Task: estimate the r2SCAN+rVV10 result for Pd₅RhTe₁₂ [C2/m].
Answer: average partial charge on palladium by Bader partitioning -0.16 e, average partial charge on rhodium by Bader partitioning -0.20 e and average partial charge on tellurium by Bader partitioning 0.08 e

Task: estimate the r2SCAN result for L10 CrPt [P4/mmm].
Answer: Cr-projected spin moment magnitude from a calculation with spin-orbit coupling 3.04 μB

Q: What does r2SCAN give for CuAu₃Ga₂ [Pmmn]?
A: The unscreened plasma energy of the conduction electrons is 6.32 eV, the smallest principal Drude plasma energy ħω_p is 6.13 eV, the first (lowest) plasmon energy is 11.03 eV, the plasmonic quality factor −ε1/ε2 at 633 nm is 0.94, the total solar absorptance of an opaque surface is 26 % and the visible transmittance T_vis at a film thickness of 10 nm is 24 %.

Q: What does r2SCAN+rVV10 give for Cs₆AgAu₂I₃ [C2/m]?
A: The hull distance is 108 meV atom⁻¹, the cohesive energy per atom is 2.56 eV/atom, the density ρ is 4.47 g/cm3 and the formation energy E_f calculated with spin–orbit coupling (SOC) is -0.876 eV/atom.

Task: estimate the r2SCAN result for Pd₁₂Al₃Sb [P4/mmm].
Answer: density of states at the Fermi level with spin-orbit coupling 0.64 per eV per atom

Q: What does r2SCAN+U give for Ba₃ZnU₂O₉ [P3̄m1]?
A: The electron density-of-states effective mass is 8.2 mₑ, the effective density of states in the conduction band at 300 K is 5.9e+20 cm^-3, the spacing of the two lowest conduction bands in the spin channel of the CBM is 0.00 eV, the hole DOS effective mass is 32 mₑ, the valence band effective density of states Nv at 300 K is 4.5e+21 cm^-3 and the splitting between the top valence band and the next same-spin band is 0.77 eV.

Q: What does r2SCAN give for La₃RhIn₃Ge₂ [P6̄2m]?
A: The cell volume per atom is 24.6 Å^3/atom.

Q: What does r2SCAN give for Ti₈FeCu₃ [P4/mmm] (remark: metallic, and in good metals electrons carry most of the heat)?
A: The ratio of bulk to shear moduli (K/G) is 2.18, the longitudinal wave speed cL is 6.21 km/s, the shear sound velocity is 3.31 km/s, the Debye velocity is 3.70 km/s, the Debye temperature TD is 447 K and the glass limit of κ_lat is 1.2 W/mK.

Task: estimate the HSE06 result for LaCuZnFeO₆ [Pc].
Answer: largest absolute integrated magnetization in any Fe atomic sphere 3.24 μB

In the lab, PbZr0.2Ti0.8O3 (alloy, P4mm) shows a refractive index of 2.607 (film, at 633 nm, prism coupling).
Task: estimate the r2SCAN shifted to the HSE06 gap result for Pb₅ZrTi₄O₁₅ [Cmm2].
Answer: long-wavelength limit of the optical refractive index n∞ 2.34, electronic contribution to the dielectric constant 5.50, index of refraction n for 589 nm light 2.43, double refraction at long wavelengths 0.009, birefringence at 589 nm 0.003 and reciprocal dispersive power 23

Task: estimate the r2SCAN+rVV10 result for AgRh2Te4 [Fd-3m].
Answer: formation enthalpy -0.38 eV/atom

Q: What does r2SCAN give for NpIr₂B₂C [I4/mmm]?
A: The volume-specific absorption cross-section σ_abs/V of a small sphere in H₂O (400–700 nm) is 13 μm²/μm³ and the volume-specific absorption cross-section σ_abs/V of a small sphere in H₂O (700–1350 nm) is 5.3 μm²/μm³.

Task: estimate the r2SCAN+U shifted to the HSE06 gap result for V₂O₃F₃ [P1].
Answer: threshold energy for direct absorption of 1 per micrometer 2.95 eV, theoretical absorption onset energy minus bandgap 0.02 eV, threshold energy for direct absorption of 10 per micrometer 3.03 eV, α_dir(589 nm) 0.00 per μm and ideal solar cell efficiency for a 0.5 μm thick absorber with direct absorption only 5.1 %

Task: estimate the r2SCAN result for V₆InGa [Pm3̄].
Answer: per-atom electron population of the occupied Ga(4s) states 1.2, occupied Ga 4s band centre relative to EF -7.07 eV, per-atom electron population of the occupied Ga(4p) states 2.8 and occupied Ga 4p band centre relative to EF -2.71 eV

Task: estimate the r2SCAN result for BaAg2InGa [Imm2].
Answer: cell volume per atom 25.1 Å^3/atom

Task: estimate the r2SCAN result for CsWAsO6 [Ima2].
Answer: CBM effective mass 1.40 mₑ